Fe₂RhPt₃Ni₂ [Cmmm, no. 65] by DFT-PBEsol -> cell volume per atom 13.0 Å³ per atom
As₂O₃ (diarsenic trioxide) [Pccn, no. 56] by PBE+D3(BJ) -> density 4.252 g cm⁻³, average nearest-neighbor distance 1.858 Å, unit-cell parameter a 4.719 Å, b-axis lattice constant 12.56 Å, lattice constant c 5.216 Å, mean bond length between the As site and its 3 nearest neighbours 1.860 Å [lab value: As2O3 (arsenolite (cubic), Fd-3m): density = 3.874 g/cm³ (273 K)]
Pb3SnO4 [Pm], +2% biaxial strain in the (001) plane by DFT (LDA) -> hole eff. mass (directional harmonic avg.) 0.769 m0, energy difference ΔE with respect to the unstrained lattice 5.180 meV/atom, mean in-plane normal stress in the tension-positive convention 2.284 GPa
NiGa₄ [I4/mmm, no. 139] by DFT (r2SCAN) -> cell volume per atom 16.7 Å³ per atom
CoCuTe₄ [P2₁/c, no. 14], (001)-plane biaxial strain: +3% by DFT-PBE -> density of electronic states g(E) within roughly 0.4 eV on either side of the Fermi level 0.433 states/eV per atom
Hf2TiCN2 [I4mm], +0.5% biaxial strain in the (001) plane by DFT-PBEsol -> unit-cell parameter a 3.169 Å, lattice constant c 13.30 Å, density 11.06 g cm⁻³, average nearest-neighbor distance 2.163 Å, shortest center-to-vertex distance in the Hf coordination polyhedron 2.168 Å, maximum distance from Hf to its first-shell neighbors 2.343 Å
Co2SiO4 [Fd-3m], -0.5% biaxial strain in the (001) plane by PET-OMat-S (machine-learned potential) -> cell volume per atom 9.8 Å³ per atom [lab value: unstrained Co2SiO4 (Pnma): volume = 10.54 Å³/atom (diffraction)]
AlSb [F-43m], -3.6% biaxial strain in the (001) plane by DFT (LDA) -> cell volume per atom 27.4 Å³ per atom [lab value: unstrained AlSb (F-43m): volume = 28.86 Å³/atom (diffraction)]
W₃MoTe₈ [Pm, no. 6], external pressure of 8 GPa by PBE+D3(BJ) -> density of electronic states g(E) within roughly 0.4 eV on either side of the Fermi level 0.309 states/eV per atom
antifluorite dilithium sulfide, (110) in-plane biaxial strain of +3.6%, no out-of-plane cell relaxation by DFT-PBE -> ε(0) 8.9
berndtite (stannic sulfide) [P-3m1, no. 164], (0001)-plane biaxial strain: -0.8% by DFT (LDA) -> energy difference ΔE with respect to the unstrained lattice 1.356 meV/atom, mean in-plane normal stress in the tension-positive convention -1.284 GPa
HfZr3O8 [P-4m2], +2% uniaxial strain along [110] by DFT-PBEsol -> unit-cell parameter a 3.605 Å, lattice constant c 10.30 Å, density 7.195 g cm⁻³, average nearest-neighbor distance 2.078 Å, shortest center-to-vertex distance in the Zr coordination polyhedron 2.081 Å, maximum distance from Zr to its first-shell neighbors 2.081 Å